Formula, Space group, System, Theory, Remark, Result, experiment
TiPtO4, Imm2, -, SevenNet-l3i5 (machine-learned potential), -, bulk modulus B 215 GPa, -
TiNi4Al5, P4/mmm, biaxially strained by +2% in the (001) plane, MEAM (force field), doubtful: it relaxed to a cell whose proportions differ from the given one's by over 8%, average volume per atom 13.2 Å^3/atom, -
Ni2VTaO6, R3, -, PBEsol, -, heat of formation -1.85 eV/atom, -
CS14, R-3m, -, LDA, -, average volume per atom 21.2 Å^3/atom, volume 25.30 Å³/atom (diffraction)
CrOF2, P4/mmm, -, r²SCAN, not the ground state; doubtful: two programs disagree under PBEsol, elastic stiffness coefficient c33 505.9 GPa, -
Fr2AsOF5, I4mm, uniaxially strained by -0.8% along [110], LDA, -, calculated electronic band gap 3.18 eV, -
TiW2S2Se4, P3m1, -, rev-vdW-DF2, -, average volume per atom 20.5 Å^3/atom, -
CoNi5In2, I4/mmm, -, PBEsol, -, average volume per atom 12.5 Å^3/atom, -